Simulation summary

DFT-PBEsol gives cubic double perovskite strontium nickel molybdate a cell parameter a of 7.805 Å, a D_calc of 5.949 g/cm^3 and an average nearest-neighbour interatomic distance of 2.087 Å. r2SCAN+rVV10 predicts that tetragonal MgCdTe2 (space group I-42d) has a theoretical VBM–CBM gap of 2.10 eV. DFT-r2SCAN gives forsterite (magnesium orthosilicate) (space group Pnma) (+0.75% [100] uniaxial strain) a maximum distance from Mg to its first-shell neighbors of 2.204 Å and a mean ε_trans of -0.154 %. DFT (LDA) gives InAgO (space group P4/mmm) an atomic volume of 16.3 Å^3/atom. DFT-PBE gives tetragonal SrPbZrHfO6 (space group I-4) a theoretical VBM–CBM gap of 3.41 eV. DFT-PBE gives K2ClI (space group R-3m) an atomic volume of 39.0 Å^3/atom. DFT-PBEsol gives orthorhombic In3P2As (space group Imm2) an atomic volume of 26.3 Å^3/atom. DFT-r2SCAN predicts that Hf2ZrTiO8 (space group C222) (remark: doubtful: it includes the strain energy of another functional's geometry) has an enthalpy of formation of -3.71 eV per atom. DFT-PBE predicts that AgCrSeTe (space group R3m) (+1.5% biaxial strain in the (0001) plane) has a net magnetic moment μ of 0.75 μB per atom. DFT (LDA) predicts that rutile tungsten dioxide (space group P42/mnm) has a cell parameter a of 4.938 Å, a length of lattice vector c of 2.666 Å, a D_calc of 11.03 g/cm^3, an average nearest-neighbour interatomic distance of 1.957 Å, a minimum first-shell coordination distance d_min of W of 1.957 Å and a maximum distance from W to its first-shell neighbors of 2.033 Å. Experimentally, WO2 (δ, P21/c) has a density of 10.82 g/cm³ (theoretical (X-ray) density). DFT-PBEsol predicts that monoclinic palladium selenate (space group C2/c) has a reciprocal of the direction-averaged inverse hole effective mass of 2.408 m_e. GFN1-xTB (tight binding) gives alpha-gallium oxide (space group R-3c) (-2% [0001] uniaxial strain) an atomic volume of 10.3 Å^3/atom. In the lab, unstrained Ga2O3 (C2/m) shows a volume of 10.44 Å³/atom (273 K, diffraction). rev-vdW-DF2 gives trigonal BiGe2SbTe5 (space group P3m1) an atomic volume of 30.7 Å^3/atom. CHGNet 0.3.0 (machine-learned potential) gives hexagonal lead telluride (space group P63/mmc) ((0001) biaxial strain, ε = -1.5%) a lowest Γ-point phonon frequency excluding acoustic modes (imaginary reported as negative) of 15.54 cm⁻¹. MACE-MPA-0 (machine-learned potential) gives MgNiPBr (space group Pmm2) (remark: doubtful: it relaxed to a cell whose proportions differ from the given one's by over 8%) an enthalpy of formation of -0.46 eV per atom. DFT-PBE predicts that MoTa2 (space group P-3m1) has a lowest Γ-point phonon frequency excluding acoustic modes (imaginary reported as negative) of 120.7 cm⁻¹. PET-OMat-S (machine-learned potential) predicts that CuPt-ordered GaAlAs2 (space group R3m) (remark: without LO-TO splitting) has a top zone-centre optical mode of 347 cm⁻¹. RPBE predicts that an ultrathin sheet of bismuth selenide has a theoretical VBM–CBM gap of 1.19 eV. DFT-PBEsol predicts that rhombohedral Zn2SSe (space group R3m) has a theoretical VBM–CBM gap of 1.42 eV. DFT-r2SCAN predicts that Zr2InC MAX phase ((0001) biaxial strain, ε = -1.5%) has a strain along the (0001) plane normal of 0.797 %. PBE0@PBE gives MgZn3O4 (space group P3m1) (-3% uniaxial strain along [0001]) a theoretical lowest direct bandgap of 3.797 eV. Measurements on Mg0.25Zn0.75O (alloy, wurtzite, P63mc) find a band gap of 3.8 eV (film, 300 K, optical absorption). revTPSS gives LuPb2SbO6 (space group P4/mmm) (remark: doubtful: it includes the strain energy of another functional's geometry) an enthalpy of formation of -1.82 eV per atom. GW (G0W0 from PBE) predicts that hexagonal WSeTe (space group P63mc) ((0001) biaxial strain, ε = -2.25%) has a theoretical lowest direct bandgap of 1.599 eV. DFT-PBEsol gives a sheet of SnPtS4 (-1% biaxial strain in its plane) an electron affinity (EA) of 4.95 eV.